compound, symmetry, system, functional, remark, total magnetic moment per atom [μB/atom], measured
WRu2Co, P4/mmm, on the lattice of TaRu2Co, rSCAN, -, 0.11, -
α-FeSO4, Cmcm, -1.2% uniaxial deformation along [100], GGA-PBE, -, 0.67, -
NiO, R-3m, -, TASK, -, 0.00, -
Mn3InC, Pm-3m, ferromagnetic (111) sheets with alternating magnetization, PW91, -, 0.00, -
ScMn2Sb2, P-3m1, -, AM05, -, 0.00, -
TiMo3Co8, P-4m2, (001) plane strained biaxially by +1%, GGA-PBEsol, -, 0.32, -
α-MnS, Fm-3m, (001) plane strained biaxially by +1.2%, revPBE, not the ground state, 2.31, -
K3MoBr6, Fm-3m, on the lattice of K3MoCl6, AM05, -, 0.30, -
BaNi2PAs, P4mm, -0.8% uniaxial deformation along [110], GGA-PBE, -, 0.09, -
Sr2RuSnO6, P4/mmm, -, r²SCAN, -, 0.20, -
cubic perovskite EuNbO3, -, -, LDA, -, 1.36, -
Sr2RuNbO6, C2/m, (001) plane strained biaxially by -1.6%, RPBE, -, 0.10, -
CrNiAs2Se6, C2, -, r2SCAN+rVV10, -, 0.19, -
Fe2PCl, P4mm, +2% uniaxial strain along [110], LDA, -, 1.06, -
MnNiAl, P6_3/mmc, "uniaxial strain ∥ [1-100]: +2%, transverse dimensions constant", GGA-PBE, -, 1.09, -
Hf2CrN3, C2/m, "ordered, space group Immm", r²SCAN, -, 0.42, -
Ba2Mn3As2O2, I-4m2, -3% uniaxial strain along [110], revPBE, -, 0.44, -
MnCoPdNi, Pmm2, -1% biaxial strain in the (010) plane, LDA, -, 1.41, -
rhombohedral NdOF, R-3m, -1.5% biaxial strain in the (0001) plane, GGA-PBEsol, -, 1.00, -
Fe3Ni2, C2/m, "uniaxial strain ∥ [001]: -2.25%, transverse dimensions constant", GGA-PBEsol, -, 1.70, "unstrained Fe0.6Ni0.4 (alloy, Fm-3m): saturation moment per atom 1.78 μB (magnetisation)"
Ti3Ni12Ga, P-6m2, -, GGA-PBE, -, 0.00, -
ZnCr2Mn2O8, Cmce, -, PBE+U, -, 0.92, -
AgIr3Ni2, P3m1, in the RuIr3Ni2 lattice, GGA-PBE, -, 0.17, -
CaNi3Si7, R-3c, -, GGA-PBE, -, 0.00, -
hcp Co, P63/mmc, -, r2SCAN+rVV10, -, 1.69, saturation moment per atom 1.7 μB (hcp)
V2TaMoS8, P-6m2, (0001) plane strained biaxially by +2.25%, revTPSS, -, 0.16, -
TiTaO4, Cmmm, -, WC, -, 0.11, -
gamma′-TiCo3, -, -, GGA-PBE, -, 0.67, -
Al5Co2MnPtNi, Pm, -, LDA, -, 0.10, -
Li2MnCo3O8, R3m, -, GGA-PBE, doubtful, 0.14, -
Ag2NiMn3O8, P63mc, -, r²SCAN, -, 0.79, -
KLi7Fe2O6, C2/m, -, PBE+U, -, 0.00, -